Formula	Symmetry	System	Theory	Result	experiment
CsSrBr3	Pnma	(121) surface	r2SCAN+rVV10	surface formation energy 0.3 J/m2	-
BaHfN₂ (barium hafnium nitride)	P4/nmm	-	hybrid DFT (HSE06)	calculated Eg (direct) 2.31 eV; calculated fundamental gap including spin–orbit effects 2.20 eV	smallest direct gap = 2.18 eV (298 K, diffuse reflectance), band gap = 2.17 eV (polycrystal, optical absorption edge)